Simulation summary

Compound, Symmetry, System, lab value, Method, Remark, Computed energy band gap [eV]
AuCd2, Immm, -, -, PBEsol, -, 0.00
face-centered cubic Ir, -, (110)-plane biaxial strain: -3%, "unstrained Ir (Fm-3m): band gap = 0 eV (a metal, no gap)", optB88-vdW, -, 0.00
ZrCo5, F-43m, "-3.6% uniaxial strain along [111], other dimensions held", -, HSE06, -, 0.00
NpMn2, Fd-3m, -, -, PBEsol, doubtful, 0.00
PdPt₄, C2/m, -, -, BEEF-vdW, -, 0.00
Ta₂Al₃, I4/mmm, -, -, HSE06, -, 0.00
alpha-CO, P2₁3, -, -, DD-r²SCANH, -, 12.58
RbSrCl₃, P4/mbm, -, -, PBE0, -, 6.92
ordered Ba₃Mo₀.₅W₀.₅O₆, R3̄, -, -, HSE06, -, 3.99
ordered MgHf₀.₅Zr₀.₅RhGa, P4̄m2, "P4̄m2 configuration, 100% heteroatomic pairs", -, HSE06, -, 0.00
Cr₅Mo₂, I4/mmm, -, -, WC, -, 0.00
WIrCoCu, F-43m, at 2 GPa, -, r²SCAN, -, 0.00
Na₃Ba₃Sb₂Bi, P6̄2m, -, -, HSE06, -, 1.25
ordered TaReS₀.₅Te₃.₅, P3m1, -, -, r²SCAN+rVV10, -, 0.00
CoAg2Cu2, I4/mmm, -, -, HSE06, -, 0.00
Zn7S3Se4, Imm2, -, -, HSE06, -, 2.58
ordered ZrPtSn₀.₂₅Ge₀.₂₅Si₀.₅, Pm, uniaxially strained by +1.2% along [001], -, r²SCAN+D3(BJ)-ATM+SOC, -, 1.11
Ta₂O₅, C2/m, -, "Ta2O5 (Amm2): band gap = 4.0 eV (powder, diffuse reflectance)", evGW0@r²SCAN, -, 3.81
Ta₄IrCu₃Al₄, Amm2, P = 10 GPa, -, LDA, -, 0.00
ordered GaSe₀.₂₅S₀.₇₅, C2/m, "C2/m configuration, 50% heteroatomic pairs", -, GW (G₀W₀@r²SCAN), -, 2.65
VAsO₅, P4/nmm, -, -, DD-RSH-CAM, -, 5.09
Cd3Mg3S2Se4, P3m1, -1% uniaxial strain along [11-20], -, CAM-B3LYP, -, 4.85
BaAlBO₃F₂, P6₃/m, P = 4 GPa, BaAlBO3F2 (P-62c) at ambient pressure: optical gap = 7.52 eV (UV absorption edge), HSE06, -, 8.64
SrAg₂S₂, P3̄m1, -, -, MS0, -, 1.28